DFT results

compound	space group	system	theory	remark	result	experiment
CsCl-type RuAl	-	-0.8% [110] uniaxial strain	r2SCAN	-	calculated band gap 0.00 eV	unstrained RuAl (Pm-3m): band gap = 0 eV (metallic, no gap)
tetragonal BaCuSF	P4/nmm	-	LDA+U	-	volume 17.9 Å³ per atom	-
vacancy-ordered double perovskite Rb2TeBr6	-	-	PBEsol	-	density 4.202 g/cm³; mean distance to the nearest neighbour 2.943 Å; lattice constant a 10.71 Å; mean distance from the Te site to its 6 nearest neighbours 2.702 Å	a = 10.713 Å (X-ray diffraction)
cristobalite-type BAsO4	-	pressure: 6 GPa	PBE	-	electron effective mass 0.66 electron masses	-
tetragonal GaAl2Sb2As	I-4m2	-	PET-MAD-S 1.6 (machine-learned potential)	-	shear modulus (Hill average) 32.24 GPa; Young's modulus (Hill average) 81.03 GPa; elastic constant C11 102.8 GPa; elastic constant C12 21.66 GPa; elastic constant C13 41.51 GPa; elastic constant C33 84.29 GPa	-
tetragonal MgZn2SSe2	I-4m2	-	mBJ	-	hole mass (harmonic mean over directions) 0.548 m_e	-
Nb	Im-3m	-	PET-OMAD-S (machine-learned potential)	-	bulk modulus 147 GPa	bulk modulus = 163.78 GPa (298 K)
antifluorite Li2Se	Fm-3m	-	GW (G0W0 from LDA)	-	calculated band gap 4.26 eV	-
B2 PdCu	Pm-3m	+1.5% biaxial strain in the (110) plane	PBEsol	-	calculated band gap 0.00 eV	unstrained PdCu (Pm-3m): band gap = 0 eV (metallic, no gap)
PdTe2	P-3m1	at 2 GPa	PBEsol	-	volume 23.2 Å³ per atom	PdTe2 (P-3m1) at ambient pressure: volume = 23.90 Å³/atom (113 K, diffraction)
tetragonal AlAg	P4/nmm	-	LDA	-	density of states within about 0.2 eV of the Fermi level 0.381 states/eV per atom; mean Fermi velocity 8.858 10⁵ m/s	-
cristobalite-type BPO4	I-4	pressure: 4.5 GPa	PBEsol	without LO-TO splitting	highest zone-center phonon 1089 cm⁻¹	-